PBE gives TaNbN2 (tantalum niobium nitride) (space group P-6m2) (remark: without LO-TO splitting) a highest Γ-point phonon frequency of 603 cm⁻¹.
PET-OMat-S (machine-learned potential) gives Be2YN2Cl (space group P-6m2) (biaxially strained by +1.6% in the (0001) plane) a V/N of 12.3 Å^3/atom.
BLYP gives CdMnTe2 (cadmium manganese telluride) (space group R3m) (remark: not the ground state) a magnetization M of 1.25 μB per atom.
HSE06@PBE gives Sb4Se3Te3 (space group Pmn21) (biaxially strained by +1% in the (010) plane) a calculated band gap of 0.64 eV. As measured, unstrained Sb2Se1.5Te1.5 (alloy) has an optical gap of 0.09 eV (optical properties).
PBEsol gives B2 MgPd (+3% [001] uniaxial strain) a V/N of 15.5 Å^3/atom. In the lab, unstrained MgPd (Pm-3m) shows a volume of 15.78 Å³/atom (diffraction).
MACE-MPA-0 (machine-learned potential) gives Zr2Ti2Si3Ge (space group Pm) (shear strain of +0.75% between the [100] and [001] directions) an E(ε) − E(0) of 0.249 meV/atom and a shear stress τ of 0.645 GPa.
r²SCAN predicts that CoB (space group Cmcm) has a DOS within ~0.2 eV of EF of 0.318 states/eV per atom and an average electron speed at the Fermi level of 3.367 10⁵ m/s.
vdW-DF predicts that NbWO5 (space group I4mm) has a formation enthalpy of -2.40 eV atom⁻¹.